Simulation summary

TASK run on fergusonite yttrium niobate in C2/c, #15, bismuth replacing yttrium (Bi_Y), substituted fraction x = 1/4 finished: calculated largest spacing between adjacent energy levels near the Fermi level = 4.016 eV, calculated occupied-unoccupied gap = 4.016 eV [lab value: YNbO4 (C2/c): optical gap 4.4 eV (at an unstated temperature, from Tauc plots of transmittance, on a single crystal)]
PBEsol run on trigonal Co6Ni7Cu in P3m1, #156 finished: formation enthalpy = 0.0 eV atom⁻¹
rVV10 run on monoclinic Hf2VSnSe8 in P2/m, #10 (remark: not the ground state; without LO-TO splitting) finished: highest phonon wavenumber at q = 0 (without LO–TO splitting) = 226 1/cm
HSE06 run on HfTiS4 in P21 finished: formation enthalpy = -1.4 eV atom⁻¹
HSE06 run on hexagonal Au9Ga2Bi in P6/mmm, #191, silicon replacing gallium (Si_Ga), substituted fraction x = 1/6 finished: electronic density of states near the Fermi level (within about 0.4 eV) = 0.239 states/eV per atom
r²SCAN+SOC run on TaNbMo2 in P4/mmm finished: electronic density of states near the Fermi level (within about 0.4 eV) = 0.670 states/eV per atom
optB88-vdW run on Nb4InSiC2 in P-6m2, neutral Nb-on-In antisite, 32-atom cell finished: electronic density of states near the Fermi level (within about 0.4 eV) = 0.462 states/eV per atom
HSE06 run on orthorhombic Ra2MgSb2 in Ibam, #72, potassium replacing radium (K_Ra), substituted fraction x = 1/12 finished: calculated largest spacing between adjacent energy levels near the Fermi level = 1.368 eV, calculated occupied-unoccupied gap = 0.000 eV